Calculated properties

We ran PBE+D3(BJ) on Hf2 S1 Se1 Te2 (Cm) and found that its lattice parameter a is 14.22 Å, its b-axis lattice constant is 3.744 Å, its c-axis length is 6.528 Å, its mass per unit volume is 7.578 g/cm³, its ⟨d$_{NN}$⟩ is 2.670 Å and its β (conventional cell) is 114.2 deg.
We ran r2SCAN+rVV10 on Ge1 Si1 W1 (110) (Cmcm) (thickness t = 12.1 Å) and found that its vacuum work function is 4.70 eV.
We ran MS2 on Al1 As1 In4 P4 (11$\bar{2}$0) (R3m) (thickness t = 8.3 Å) and found that its VBM depth below vacuum is 5.47 eV.
When an atomically thin sheet of brucite (MgH$_2$O$_2$) (layer count 3) is calculated with PBE0@PBE, the E$_{vac}$ − E$_{CBM}$ is 0.52 eV.
When SeS (C2) is calculated with PBE+D3(BJ) (remark: doubtful), the b-axis lattice constant is 4.159 Å and the c-axis length is 7.207 Å.
When a sheet of orthorhombic GeS (Pnma) (4 layers) is calculated with LDA, the E$_{vac}$ − E$_{CBM}$ is 3.86 eV. When GeS (Pnma) is measured, the electron affinity is 4.11 eV (photoemission ionisation energy minus band gap).
We ran HSE06@PBE on the (11$\bar{2}$0) surface plane of Li$_3$As (lithium arsenide) (P6/mmm) (thickness t = 11.3 Å) and found that its calculated minimum direct band gap is 1.621 eV.
We ran revPBE on zinc-blende silicon carbide (110) (13.9 Å thick hydrogen-passivated film) and found that its VBM depth below vacuum is 5.02 eV.
We ran LDA on the (010) surface of GeSi2N4 (P21/m) (6.0 Å film) and found that its E$_{vac}$ − E$_{CBM}$ is 4.87 eV.
When Pb1 Se1 Sn1 Te1 (11$\bar{2}$0) (R3m) (thickness t = 4.4 Å) is calculated with HSEsol, the E$_{vac}$ − E$_{CBM}$ is 3.48 eV.
We ran r2SCAN+rVV10 on a neutral native O interstitial (O$_\text{i}$) in Cr3 Li1 O8 (Pnnm) (48-site supercell, all Δμ = 0 relative to the elemental phases) (remark: not the ground state; doubtful: it includes the strain energy of another functional's geometry) and found that its formation enthalpy is 1.48 eV.
We ran PBE0@PBE on a neutral native O interstitial (O$_\text{i}$) in CaIn$_2$O$_4$ (calcium indate) (Fd$\bar{3}$m) (28 atoms/cell) and found that its calculated widest gap in the density of states around E$_F$ is 4.196 eV and its calculated HOMO-LUMO gap is 4.196 eV. Measurements on undoped CaIn2O4 (Pnma) find a band gap of 3.2 eV (powder, approximate, RuO2-loaded photocatalyst).
We ran LDA on Ba1 O6 Sn1 Sr1 Ti1 (Pmmm) (remark: doubtful: it includes the strain energy of another functional's geometry) and found that its mixing enthalpy with respect to P4/mmm Ba$_2$TiSnO$_6$ and P4/mmm Sr$_2$TiSnO$_6$ is 2.764 meV/atom.
We ran PET-OMAD-S (machine-learned potential) on TiMo7 (Cmmm) and found that its enthalpy of formation is -0.08 eV atom⁻¹.
When Cl1 Cs1 I1 Tl1 (110) (P4mm) (thickness t = 17.1 Å) is calculated with r2SCAN (remark: doubtful: it includes the strain energy of another functional's geometry), the surface energy per unit area is 0.09 J m-2.
We ran PBEsol on a substitutional B impurity at the Si site (B$_\text{Si}$) (site 2 of 2) in Ge1 O8 Si3 (C2) (1 in every 6 substituted) and found that its net spin magnetic moment per cell is 1 μB and its largest local magnetic moment (spin contribution) is 0.201 μB.
When Cd3 Mg2 O6 Zn1 (Cm) is calculated with PBE+D3, the atomic volume is 14.3 A^3/atom.
We ran LDA on a neutral Cu vacancy in chalcopyrite CuGaSe2 (I-42d) (32-atom cell, from the pure elements) and found that its formation enthalpy is 0.48 eV.
We ran LAK on a substitutional Cl impurity at the Se site (Cl$_\text{Se}$) (site 6 of 7) in Se7 Ta2 Te1 W2 (P1) (1 in every 14 substituted) (remark: doubtful: it includes the strain energy of another functional's geometry) and found that its substitutional energy is -0.66 eV.
When GaSb (gallium antimonide) is calculated with PBEsol, the atomic volume is 28.5 A^3/atom.
When a neutral Al vacancy (V$_\text{Al}$) (site 2 of 3) in Al3 Ga1 O6 (R3) (40-site supercell, all Δμ = 0 relative to the elemental phases) is calculated with PBE (remark: doubtful), the formation enthalpy is 11.69 eV.
We ran LDA on Ge1 Si2 Sn1 (11$\bar{2}$0) (R3m) (8.2 Å thick hydrogen-passivated film) and found that its E$_{vac}$ − E$_{CBM}$ is 3.61 eV.
When Bi2 In1 Sb1 Se5 Te1 (Cm) is calculated with PBE+D3(BJ), the average distance from Te to its 3 nearest neighbors is 2.965 Å and the average distance from Se to its 3 nearest neighbors is 2.865 Å.
We ran PBEsol on Br6 Os1 Rb2 (111) (Fm$\bar{3}$m) (thickness t = 6.0 Å) and found that its vacuum work function is 5.01 eV.
We ran r2SCAN on scheelite-type thorium germanate (001) (thickness t = 14.3 Å) and found that its calculated minimum direct band gap is 4.526 eV.
We ran PBEsol on D023 zirconium trialuminide (I4/mmm) and found that its electronic DOS in a window of about ±0.4 eV centered on the Fermi energy is 0.263 states/eV per atom.
We ran LDA on a neutral Ti-on-Mo antisite defect (Ti$_\text{Mo}$) in Mo1 N1 Ti1 (P3m1) (27 atoms/cell) and found that its electronic DOS in a window of about ±0.4 eV centered on the Fermi energy is 0.476 states/eV per atom.
We ran HSE06@PBE on an atomically thin sheet of Ga4 S1 Se3 (Cm) (layer count 4) and found that its calculated minimum direct band gap is 2.084 eV.
When a neutral P-on-Nb antisite defect (P$_\text{Nb}$) in Nb2 P3 Ta1 (P$\bar{6}$m2) (24 atoms/cell) is calculated with PBE, the electronic DOS in a window of about ±0.4 eV centered on the Fermi energy is 0.375 states/eV per atom.
We ran PBEsol on Ag3 Au1 In1 (Cm) and found that its electronic DOS in a window of about ±0.4 eV centered on the Fermi energy is 0.289 states/eV per atom.
We ran PBE0@PBE on Al3 As5 In2 (100) (Imm2) (thickness t = 4.1 Å) and found that its calculated minimum direct band gap is 3.079 eV.
When In1 S2 Ta1 (11$\bar{2}$0) (P$\bar{6}$m2) (thickness t = 8.2 Å) is calculated with PBE, the electronic DOS in a window of about ±0.2 eV centered on the Fermi energy is 0.546 states/eV per atom.